{"compound": "Fe3MnTa2", "space_group": "P63/mmc", "method": "r2SCAN", "energy of the cheapest swap of two unlike atoms [eV]": 0.08}
{"compound": "(105)-oriented Al2Ni surface", "space_group": "I4/mmm", "system": "no spin", "method": "r2SCAN", "surface energy [J/m2]": 1.77}
{"compound": "mitrofanovite Pt3Te4", "space_group": "R-3m", "method": "r2SCAN+rVV10", "formation energy [eV/atom]": -0.41}
{"compound": "Al2GaN3", "space_group": "Cm", "method": "HSE06", "complexity factor of the electrons in HSE06": 1, "electron mass in HSE06, in the lightest direction [mₑ]": 0.28, "electron mass in HSE06, in the heaviest direction [mₑ]": 0.29, "least vertical distance from the electrons' band to the next, near its edge, in HSE06 [eV]": 1.66, "assured complexity factor of the electrons in HSE06": 1, "assured density-of-states mass of the electrons in HSE06 [mₑ]": 0.28}
{"compound": "Li3ScB2O6", "space_group": "P21/c", "method": "r2SCAN", "theoretical band gap [eV]": 5.28}
{"compound": "(101)-oriented Zn3IrSr4 surface", "space_group": "Pm", "system": "slab: large", "method": "the study of adsorption in BEEF-vdW (on RPBE's structures)", "spread of the adsorption energy of H2O over BEEF-vdW's ensemble [eV]": 0.21, "spread of the adsorption energy of NH3 over BEEF-vdW's ensemble [eV]": 0.16, "spread of the adsorption energy of H2O less that of NH3 over BEEF-vdW's ensemble [eV]": 0.06}
{"compound": "SrCd2As2", "space_group": "P-3m1", "system": "(10-11) surface", "method": "r2SCAN", "surface energy [J/m2]": 0.45}
{"compound": "In26RhN27", "space_group": "F-43m", "method": "r2SCANh", "theoretical band gap [eV]": 0.34}
{"compound": "VTe2I2", "space_group": "C2/m", "method": "r2SCAN+D4", "largest atomic moment [μB]": 1.75, "magnetisation [T]": 0.00, "lead of parallel spins over the best other order [meV per magnetic atom]": -13}
{"compound": "PdMg3", "space_group": "P63/mmc", "method": "r2SCAN", "volume [Å³/atom]": 19.4, "measured": "PdMg3 (P63cm): volume = 19.39 Å³/atom (293 K, diffraction)"}
{"compound": "ZrNb5C5", "space_group": "C2/m", "system": "(010) surface", "method": "RPBE", "adsorption energy of N by RPBE [eV]": -1.94}
{"compound": "Sr5PdNb36O96", "space_group": "Pm", "method": "r2SCAN", "formation energy [eV/atom]": -2.91}
{"compound": "Sr3Si2As4", "space_group": "C2/c", "method": "r2SCAN+rVV10", "volume [Å³/atom]": 26.7, "measured": "volume = 26.78 Å³/atom (diffraction)"}
{"compound": "Mg2Si5N8", "space_group": "Cc", "method": "r2SCAN", "bulk modulus [GPa]": 165}
{"compound": "K2Fe4O7", "space_group": "P-31m", "system": "(10-10) surface, slab: large", "method": "learned potential, on a structure that it relaxed and DFT didn't", "adsorption energy of H by a learned potential, on a structure that it relaxed and DFT didn't [eV]": -0.67}
{"compound": "(11-20)-oriented Chevrel-phase Mo6YbS8 surface", "method": "r2SCAN", "adsorption energy of whole CH4 in r2SCAN [eV]": -0.25}